Computed values

face-centered cubic Ni by DFT (LDA) => elastic stiffness c12 207.4 GPa, elastic stiffness c44 154.4 GPa, highest spin magnetic moment among all atomic sites 0.548 μB, Poisson's ratio (Hill) 0.309, polycrystalline P-wave velocity 6.410 km s⁻¹, polycrystalline shear wave velocity 3.369 km s⁻¹; vs measured: C12 147.3 GPa (fcc), C44 124 GPa (cubic, single crystal, 298 K, adiabatic), ordered moment 0.62 μB (for Ni, neutron scattering), Poisson's ratio 0.31 (fcc, 298 K), longitudinal speed of sound 6.04 km/s (polycrystal, 295 K), transverse speed of sound 2960 m/s (from measured elastic properties)